Simulation summary

Ca₂BN₂H [Pnma, No. 62] by an estimate of Ce³⁺'s light (PBEsol ΔSCF and a learned potential's force constants) → estimated Stokes shift of Ce³⁺ 0.47 eV, estimated width of each of Ce³⁺'s two emission bands at 300 K 329 meV
Li₅Be₂Mo₈Si₁₂B₂N₃₂ [C2/m, No. 12] by r2SCAN+rVV10 → volume 9 Å³ per atom
ordered Ti₃Sn₂W₁.₅Mo₀.₅O₁₆ [P1, No. 1] by r2SCAN+rVV10 → density 6.15 g/cm³, energy above competing phases 20 meV/atom, cohesive energy 6.20 eV/atom
CsKAgSeBr [Cmc2₁, No. 36] by r2SCAN+rVV10 → formation energy -1.3 eV per atom
lithium niobite [Cm, No. 8] by r²SCAN → volume 10 Å³ per atom [experiment: LiNbO2 (P63/mmc): volume = 9.66 Å³/atom (diffraction)]
Mg₃Zn₁₆AlO(OH)₂₀F₁₉ [P1, No. 1], (1 0 1) face by r²SCAN → surface energy 0.7 J/m²
cristobalite-type boron arsenate by an optimally tuned hybrid (PBE-based, with a spin-orbit correction) → calculated excess of the least direct gap over the band gap, by the optimally tuned hybrid 0.41 eV
BaVO3 [Pm-3m] by r²SCAN → volume 12 Å³ per atom
Ta₅B₂C₄ [Immm, No. 71] by r²SCAN → surface energy of the lowest termination of the easiest face at the C-rich limit 1.20 J/m²
Rb₂HfO₂(O₂) [C2/c, No. 15] by PBE0 → volume 18 Å³ per atom
KTl3Cr2V2Cl10F2 [P1], neutral V vacancy, V-rich by r²SCAN → formation energy 1.6 eV
cubic strontium stannate by HSE → calculated band gap 3.1 eV [experiment: SrSnO3 (Pnma): optical gap = 3.88 eV (298 K, direct allowed transition, undoped, UV-visible absorption)]
BaAgAl₄Si₂ [R3̄m, No. 166] by r²SCAN → surface energy of the lowest termination of the easiest face 0.88 J/m², work function of the lowest termination of the easiest face 1.68 eV
KSi₃P₃ [Pbam, No. 55] by r2SCAN+rVV10 → volume 23 Å³ per atom
Zn₂VF₆ [P4₂/mnm, No. 136] by r2SCAN+U (remark: the magnetic order is undecided) → net magnetic moment 0.3 μB per atom
Nb₄WSiB₂ [I4/mcm, No. 140] by r²SCAN → shear modulus 175 GPa, Young's modulus 425 GPa